Simulation summary

mTASK gives rhombohedral ScGa3O6 in R-3, No. 148 a theoretical Eg (direct) of 4.543 eV. DFT-HSE06 gives orthorhombic AlSc3C in Cmmm, No. 65 a near-Fermi-level density of states (DOS, window half-width ≈ 0.2 eV) of 0.339 states/eV per atom. DFT-HSE06 gives HfZrMoIr in P4mm a formation enthalpy of -0.56 eV/atom. DFT-r2SCAN gives orthorhombic W6TiTa in Cmmm, No. 65 a calculated density of 17.24 g/cm^3, an avg. NN distance rNN of 2.744 Å, a unit cell dimension a of 6.354 Å, a cell parameter along the b axis of 8.983 Å, a c of 4.495 Å and a mean distance d_avg of the 8 nearest atoms from the Ti site of 2.749 Å. DFT (LDA) gives tetragonal Hf2Ge in I4/mcm, No. 140 a volume per atom of 18.3 Å3/atom. DFT-r2SCAN gives MnFe3Al6 in Amm2 (remark: doubtful) a near-Fermi-level density of states (DOS, window half-width ≈ 0.4 eV) of 0.430 states/eV per atom, a spin polarisation in the vicinity of the Fermi level of -21.35 % and a maximum spin magnetic moment on a single atom of 3.170 Bohr magnetons. HISS gives hexagonal Au2Hf in P6/mmm, No. 191 a volume per atom of 18.3 Å3/atom. DD-r2SCANH predicts that gamma-TaNO has a theoretical electronic band gap of 3.66 eV. Experiment gives it an optical gap of 2.15 eV (roughly, at an unstated temperature). AM05 gives hexagonal hafnium monosulfide (HfS) in P63/mmc, No. 194 a near-Fermi-level density of states (DOS, window half-width ≈ 0.2 eV) of 0.283 states/eV per atom and a mean carrier speed at the Fermi energy of 5.171 10⁵ m/s. DFT-HSE06 gives tetragonal Al2In2P3As in P-4m2, No. 115 a formation enthalpy of -0.51 eV/atom. vdW-DF-cx predicts that trigonal nickel diselenide (NiSe2) in P-3m1, No. 164 (-2.4% isotropic strain within the (0001) plane) has a theoretical electronic band gap of 0.00 eV. PET-OMat-S (machine-learned potential) gives tetragonal Cd3Be2Te5 in I-4m2, No. 119 a minimum optical phonon frequency ω_min at the Γ point (imaginary modes negative) of 29.56 cm⁻¹.